Computed values

Calculations on V_Sn× (next to 2 Sn) in Sn₃AuSr₃ (space group P1̄) (28-atom host supercell) with HSE yield a DOS within ~0.4 eV of EF of 0.311 states/eV per atom.
With MACE-MPA-0 (machine-learned potential), we obtain for the (112̄0) face of CuLaS₂ (space group P3m1) (d_slab = 10.1 Å) a surface formation energy of 0.5 J m⁻².
With GGA-PBEsol, we obtain for a 2D form of AcFBrI (remark: doubtful) an ionisation energy of 6.6 eV.
With r²SCAN, we obtain for Y_In in φ-In₂Ag (substituted fraction x = 1/16) a substitution energy E_sub of -1.3 eV.
Calculations on manganese disilicide (space group I4/mmm) with DFT-LDA (remark: doubtful: it includes the strain energy of another functional's geometry) yield a heat of formation of -0.4 eV/atom.
Calculations on the (010) face of Al₂GaPSb₂ (space group Cm) (d_slab = 4.2 Å) with r²SCAN+D3(BJ)-ATM yield an ionisation energy of 5.5 eV.
Calculations on the (100) face of ordered PbSe₀.₄Te₀.₆ (space group Immm) (d_slab = 8.9 Å) with r²SCAN (remark: doubtful: the cells may differ in a second way, such as a distortion that only some of them made, so their differences needn't come from the stated change) yield an ionisation energy of 4.8 eV.
Calculations on potassium hexabromoiridate(IV) (space group Fm3̄m) with r²SCAN yield an a of 10.30 angstrom, a calculated density of 4.564 g cm⁻³, an average nearest-neighbor distance of 2.737 angstrom and a shortest interatomic distance of 2.479 angstrom. As measured, it has a = 10.283 Å (single crystal, 250 K, single-crystal X-ray diffraction).